1. silver copper tantalum sulfide AgCu2TaS4 [P-42m]: r2SCAN meta-GGA cell volume per atom 22.9 Å^3/atom
2. lead titanium oxide Pb2TiO4 [P42/mbc]: vdW-DF3-opt2 crystallographic density Dx 7.67 g/cc, E_compound − E_competing phases 39 meV per atom
3. ZrSn3O8 [P-421m]: HSE06 hybrid DFT calculated direct gap Eg^dir 3.43 eV
4. FeSn4 intermetallic [P4/mmm]: r2SCAN meta-GGA total magnetic moment per atom 0.00 μB/atom
5. Cs2Rb6K6Si4Te3F24 [I4mm]: r2SCAN meta-GGA total magnetic moment per atom 0.00 μB/atom
6. barium calcium hydride Ba2CaH6 [Cmce], (1 0 0) surface: r2SCAN+rVV10 ionisation energy 5.53 eV
7. C1 Sc3 Si1 [Cmcm]: r2SCAN meta-GGA (remark: the magnetic order is undecided) maximum local moment m_max 0.20 μB, magnetic polarization J 0.16 T, magnitude of the spin polarisation P at the Fermi energy 13 %
8. Au1 Ca1 Co1 Pt4 Sn1(0 0 1) surface [Pmmn]: r2SCAN meta-GGA (remark: on (001), O next to Ca, H to Ca and Pt) r2SCAN activation energy for dissociation of adsorbed H2O 0.41 eV, ETS for H2O dissociation in r2SCAN -0.37 eV
9. BaGdO3 [R-3c]: r2SCAN meta-GGA crystallographic density Dx 6.80 g/cc, E_compound − E_competing phases 122 meV per atom, cohesive energy of the solid 5.86 eV atom⁻¹, D(EF) 0.28 per eV per atom
10. magnesium iron oxide MgFe5O9 [P-1]: r2SCAN+U cell volume per atom 10.1 Å^3/atom
11. cubic perovskite RbMgCl3: r2SCAN+rVV10 cell volume per atom 24.5 Å^3/atom [experimental value: RbMgCl3 (P63/mmc): volume 25.54 Å³/atom (diffraction)]
12. sodium cobalt germanide NaCo3Ge4 [R-3m]: r2SCAN meta-GGA crystallographic density Dx 6.31 g/cc, E_compound − E_competing phases 102 meV per atom, cohesive energy of the solid 3.88 eV atom⁻¹, D(EF) 0.52 per eV per atom
13. calcium manganese oxide CaMn2O4 [Fdd2], compare: structure: RPBE RPBE band gap 1.74 eV
14. Ge2 Li1 P3 Si1 [Pmc21]: r2SCAN meta-GGA cell volume per atom 20.1 Å^3/atom
15. Ba2SrLaRu2Nb2O12 [P42/nnm], neutral O vacancy, O-rich: r2SCAN meta-GGA formation energy 5.01 eV
16. Fe2Pt4Si [P4/mmm], neutral Fe vacancy: r2SCAN meta-GGA ΔM_tot per vacancy -3.17 μB
17. Ba1 O3 Si1 [P63/mmc]: r2SCAN meta-GGA cell volume per atom 12.9 Å^3/atom
18. nickel indium oxide Ni2In2O7 [Imma]: r2SCAN meta-GGA E_form -1.29 eV atom⁻¹
19. Y2Po3 [Fddd]: r2SCAN meta-GGA total magnetic moment per atom 0.00 μB/atom
20. MnTiO4 [P21/c], element: O: r2SCAN+U surface oxygen vacancy formation energy -0.25 eV
21. half-Heusler MgNiBi: r2SCAN meta-GGA cell volume per atom 19.9 Å^3/atom
22. lead gadolinium indium oxide PbGd12In3O24 [R-3], (11-20) surface: r2SCAN meta-GGA surface energy per unit area 1.19 J m⁻²
23. Gd2 La2 O7 S3 Si2 [I41/amd]: r2SCAN+U ΔSCF, scaled to measurement estimated lowest 4f→5d absorption energy of Ce³⁺ 3.37 eV
24. strontium platinum hafnium oxide Sr3PtHf2O9 [P21/c]: r2SCAN meta-GGA cell volume per atom 13.2 Å^3/atom
25. NaCoTiO4 [P-1], (01-1) surface, no spin: r2SCAN meta-GGA surface energy per unit area 1.07 J m⁻²
26. Ge1 Si1 Zr1(0 0 1) surface [Cmcm]: DFT (PBEsol) WF 4.21 eV
27. Li2Pd2Be intermetallic [R-3m]: r2SCAN meta-GGA total magnetic moment per atom 0.00 μB/atom
28. SnV2O7 [Pa-3], (100) surface: r2SCAN meta-GGA ionisation energy 8.74 eV
29. As1 Ca2 I2 Rb1 [P-3m1], Te substituting for I: the study of a defect (r2SCAN+rVV10, against HSE06's band edges, with one trapped carrier's self-interaction removed) mid-gap defect formation energy in the most favourable chemical-potential limit 0.26 eV
30. F5 H2 O7 Y7 [R3]: r2SCAN+U ΔSCF, scaled to measurement estimated lowest 4f→5d absorption energy of Ce³⁺ 2.54 eV
31. Ca3CdO4 [Pm-3m]: G0W0 with the Bethe-Salpeter equation (from r2SCAN) lowest zero-momentum exciton energy EX (G0W0/BSE) 3.73 eV, calculated exciton binding energy Eb accounted for in the optical band gap 0.21 eV
32. CmHf6N9 [R-3]: HSE06 hybrid DFT bandgap calculated with spin–orbit coupling (SOC) 2.53 eV